First-principles data

We ran DFT-PBEsol on GaAlN₂ (P3m1) ((112̄0) plane strained biaxially by -1%) (remark: without LO-TO splitting) and found that its highest optical phonon frequency at Γ is 714 cm⁻¹.

When BaBiO₂Br (I4mm) (uniaxial strain ∥ [110]: +2%) is calculated with DFT-PBEsol, the cell volume per atom is 22 Å³ per atom.

We ran rev-vdW-DF2 on MnPtSn (P4₂/mmc) and found that its total magnetic moment per atom is 1.4 Bohr magnetons per atom. Experimentally, MnPtSn (F-43m) has a saturation moment per atom of 1.17 μB (ground state).

We ran DFT-PBEsol on cubic BaZrO3 (Pm-3m) (-1.6% uniaxial strain along [110]) and found that its cell volume per atom is 15 Å³ per atom. As measured, unstrained BaZrO3 (Pm-3m) has a volume of 14.73 Å³/atom (diffraction).